tetragonal europium nickel arsenide (EuNi2As2) in I4/mmm, -0.8% biaxial strain in the (001) plane by DFT (PBE) → net magnetic moment 1.4 μB/atom
rhombohedral TaNbCo4 intermetallic in R-3m, +4.5% biaxial strain in the (0001) plane by DFT-LDA → net magnetic moment 0.2 μB/atom
rhombohedral NaFeAsO4 in R-3 by PBE+U → net magnetic moment 0.6 μB/atom
orthorhombic PtNi3 intermetallic in Cmmm, +3% shear strain between [010] and [100] by DFT (PBEsol) → net magnetic moment 0.5 μB/atom; vs experiment: unstrained Ni0.75Pt0.25 (alloy): saturation moment per atom = 0.44 μB
cubic GdPtSn3 intermetallic in Pm-3m by PBE+U → net magnetic moment 1.5 μB/atom
CrSe2, sheet by DFT (PBE) → net magnetic moment 0.7 μB/atom
monoclinic tungsten titanium vanadium oxide (WTiV2O8) in C2/m by LAK → net magnetic moment 0.3 μB/atom
FeB-type MnB in Pnma, spins alternating (010) planes by DFT (r2SCAN) → net magnetic moment 0.0 μB/atom; vs experiment: MnB (Pnma): saturation moment per atom = 0.9153 μB (polycrystal, 96.2% dense, 5 K, SQUID magnetometry)
beta-Mn2V2O7 in C2/m, +1% biaxial strain in the (100) plane by DFT (PBE) → net magnetic moment 0.9 μB/atom
rhombohedral Mn2SeTe in R3m by DFT (PBEsol) (remark: not the ground state) → net magnetic moment 2.5 μB/atom
orthorhombic cobalt germanide (Co2Ge) in Pnma by vdW-DF-cx → net magnetic moment 0.2 μB/atom
orthorhombic tantalum vanadium oxide (TaVO4) in Pmn21, on the lattice of TaNbO4 by DFT (PBEsol) → net magnetic moment 0.3 μB/atom
monoclinic sodium lithium nickel fluoride (NaLi2NiF6) in P21/c by PBE+U → net magnetic moment 0.3 μB/atom
tetragonal MnLi3 intermetallic in P4/mmm by DFT (PBE) → net magnetic moment 0.0 μB/atom
orthorhombic CoPtPdMn intermetallic in Pmmm, -2.4% uniaxial strain along [010] by DFT (r2SCAN) → net magnetic moment 0.0 μB/atom
monoclinic molybdenum cobalt arsenide (MoCo2As12) in C2/c by DFT (PBE) → net magnetic moment 0.0 μB/atom
rhombohedral bismuth ruthenium iron oxide (Bi2RuFeO6) in R3 by DFT (r2SCAN) (remark: not the ground state) → net magnetic moment 0.5 μB/atom
tetragonal potassium cobalt oxide (KCoO2) in I-4, +1.5% biaxial strain in the (001) plane by PBEsol+U → net magnetic moment 0.0 μB/atom
monoclinic cadmium manganese selenide (CdMn5Se6) in C2/m by LAK (remark: not the ground state) → net magnetic moment 2.1 μB/atom
L21 ZnCo2Ge by DFT (r2SCAN) → net magnetic moment 0.2 μB/atom
orthorhombic iron cobalt boride (FeCoB) in Amm2 by LAK → net magnetic moment 1.4 μB/atom
tetragonal barium calcium vanadium oxide (BaCaVO4) in I4mm by DFT (PBEsol) → net magnetic moment 0.1 μB/atom
kappa-Fe3AlC in Pm-3m by DFT (PBEsol) (remark: doubtful) → net magnetic moment 0.3 μB/atom
orthorhombic Nd2Zn3Tl3 intermetallic in Pmmm, -1.6% biaxial strain in the (010) plane by DFT (PBE) → net magnetic moment 0.9 μB/atom